{"compound": "Cr1 Ru1 Ta1 Zr1", "space_group": "P4mm", "method": "DFT-r2SCAN", "remark": "without LO-TO splitting", "top zone-centre optical mode [cm⁻¹]": 264}
{"compound": "Ag1 Pd2 Sn1", "space_group": "P4/mmm", "method": "SCAN", "remark": "doubtful", "avg. Fermi velocity vF [10⁵ m/s]": 7.023}
{"compound": "Ga2 In1 P3", "space_group": "Pmm2", "method": "HISS", "calculated bandgap [eV]": 2.39}
{"compound": "Ti1 Y1 Zr1", "space_group": "P3m1", "method": "DFT-PBEsol", "elastic modulus C13 [GPa]": 38.79, "elastic modulus C33 [GPa]": 132.1, "elastic modulus C44 [GPa]": 22.18, "unscreened plasma energy averaged over polarisation directions [eV]": 3.933, "Drude ħω_p (ab-plane component) [eV]": 4.120, "Drude plasma energy ħω_p along the c axis [eV]": 3.530}
{"compound": "Se1 V1", "space_group": "P6₃/mmc", "lab value": "volume 16.59 Å³/atom (diffraction)", "method": "DFT-HSE06", "remark": "not the ground state", "mean atomic volume [Å³/atom]": 19.4}
{"compound": "Ni2B", "space_group": "I4/mcm", "system": "+1.2% uniaxial strain along [001]", "method": "OFR2", "density of states within about 0.2 eV of the Fermi energy [states/eV per atom]": 0.593, "E_strain [meV atom⁻¹]": 1.000, "uniaxial stress (tension positive) [GPa]": 3.404}
{"compound": "Ir1 Ta8", "space_group": "I4/mmm", "system": "constrained to the V₈Ir lattice", "method": "rev-vdW-DF2", "density of states within about 0.2 eV of the Fermi energy [states/eV per atom]": 0.514}
{"compound": "Cd1 Zr1", "space_group": "P4/nmm", "method": "DFT-PBEsol", "mean atomic volume [Å³/atom]": 21.0}